First-principles data

* cubic BaSnO3 in Pm-3m: HSE06 calculated least direct gap 3.06 eV; vs lab value: smallest direct gap = 3.5 eV (cubic perovskite, approximate)
* ordered Mg$_{0.8}$Hg$_{0.2}$S in R3m: HSE06 calculated least direct gap 2.28 eV, calculated band gap with spin-orbit coupling 2.27 eV, density 3.26 g/cm³, energy above competing phases 23 meV/atom
* ordered GeTe$_{0.5}$Se$_{0.5}$ in Pm: r2SCANh calculated least direct gap 1.40 eV, calculated band gap with spin-orbit coupling 0.58 eV, density 5.23 g/cm³, energy above competing phases 83 meV/atom
* CaTb2Se4 in Pnma: HSE06 (remark: 4f levels left out) calculated least direct gap 1.86 eV
* Sr$_2$Si$_5$N$_8$ in Pmn2$_1$: HSE06 calculated least direct gap 4.54 eV, calculated band gap with spin-orbit coupling 4.49 eV, density 3.91 g/cm³, energy above competing phases -46 meV/atom; vs lab value: band gap = 4.68 eV (orthorhombic, powder, diffuse reflection spectroscopy)
* lead tellurite (PbTeO$_3$) in P4$_1$: HSE06 calculated least direct gap 4.05 eV
* Mg3ZnS4 in Pmn21: HSE06 calculated least direct gap 4.31 eV
* CuZn2GaS4 in I-42m: HSE06 calculated least direct gap 2.63 eV, calculated band gap with spin-orbit coupling 2.62 eV